Lattice constant a: calculated and measured

colquiriite-type LiCaCrF6
- measured: 5.09 Å (powder X-ray diffraction)
- measured: 5.095 Å (LiCaAlF6 type)
- calculated, GGA-PBEsol: 5.084 Å
- calculated, PBE+U: 5.182 Å

Co4Nb2O9 (P-3c1)
- measured: 5.177 Å (Nb2Mn4O9 type)
- measured: 5.168 Å (corundum-type trigonal, 300 K, X-ray powder diffraction)
- measured: 5.174 Å (297 K, diffraction)
- calculated, GGA-PBEsol: 5 Å
- calculated, r²SCAN: 5.141 Å
- calculated, r²SCANh: 5.152 Å
- calculated, HSE: 5.169 Å
- calculated, DFT-LDA: 4.739 Å

LaBSiO5 (P31)
- measured: 6.874 Å
- measured: 6.815 Å (diffraction)
- calculated, r²SCAN: 6.846 Å
- calculated, HSE: 6.834 Å

CeNi2Ge2 (I4/mmm)
- measured: 4.15 Å (ThCr2Si2 type)
- calculated, GGA-PBEsol: 4.082 Å

CaMo6S8 (R-3)
- measured: 9.19 Å (rhombohedral, hexagonal axes)
- calculated, r²SCAN: 9.245 Å
- calculated, GGA-PBEsol: 9.051 Å

AuIn2 (Fm-3m)
- measured: 6.515 Å (fluorite type)
- measured: 6.52 Å (fluorite, 298 K)
- measured: 6.51 Å (CaF2 type)
- calculated, PBE0: 6.571 Å
- calculated, GGA-PBEsol: 6.535 Å
- calculated, GGA-PBE: 6.689 Å
- calculated, DFT-LDA: 6.466 Å
- calculated, r²SCAN: 6.574 Å

NpB2 (P6/mmm)
- measured: 3.165 Å (diffraction)
- calculated, GGA-PBEsol: 3.02 Å

hP12-WB2 (P63/mmc)
- measured: 2.984 Å (polycrystal, powder XRD)
- measured: 2.983 Å (X-ray diffraction)
- calculated, GGA-PBE: 3.019 Å
- calculated, HSE: 3.007 Å
- calculated, GGA-PBEsol: 3.002 Å
- calculated, PBE0: 3.008 Å
- calculated, DFT-LDA: 2.981 Å

SrAu2Ge2 (I4/mmm)
- measured: 4.51 Å (ThCr2Si2 type, X-ray diffraction)
- calculated, r²SCAN: 4.587 Å

ZnCN2 (I-42d)
- measured: 8.805 Å (single crystal, 293 K, single-crystal X-ray diffraction)
- calculated, r²SCAN: 8.786 Å
- calculated, HSE: 8.95 Å
- calculated, GGA-PBEsol: 8.783 Å

Lu3Al5O12 garnet
- measured: 11.906 Å (garnet)
- measured: 11.916 Å (garnet)
- measured: 11.917 Å (single crystal, undoped, X-ray diffraction)
- calculated, HSE: 11.91 Å

Ba2OTe (P4/nmm)
- measured: 5.034 Å (single crystal, 200 K, single-crystal X-ray diffraction)
- calculated, HSE: 5.059 Å
- calculated, r²SCAN: 5.07 Å

TbNi2Ge2 (I4/mmm)
- measured: 4.044 Å (CeAl2Ga2 type)
- calculated, GGA-PBEsol: 4.018 Å

Ce5Si3 (I4/mcm)
- measured: 7.89 Å
- calculated, GGA-PBEsol: 7.636 Å

Eu2TiO4 (I4/mmm)
- measured: 3.883 Å (K2NiF4 type)
- calculated, DFT-LDA: 3.824 Å

NiCO3 (R-3c)
- measured: 4.598 Å (calcite type, 299 K, X-ray diffraction)
- measured: 4.609 Å (gaspeite)
- measured: 4.602 Å (calcite structure, powder, 300 K, energy-dispersive XRD)
- measured: 4.612 Å (calcite type)
- calculated, HSE: 4.598 Å
- calculated, DFT-LDA: 4.517 Å
- calculated, PBE0: 4.597 Å
- calculated, r²SCAN: 4.597 Å
- calculated, GGA-PBEsol: 4.575 Å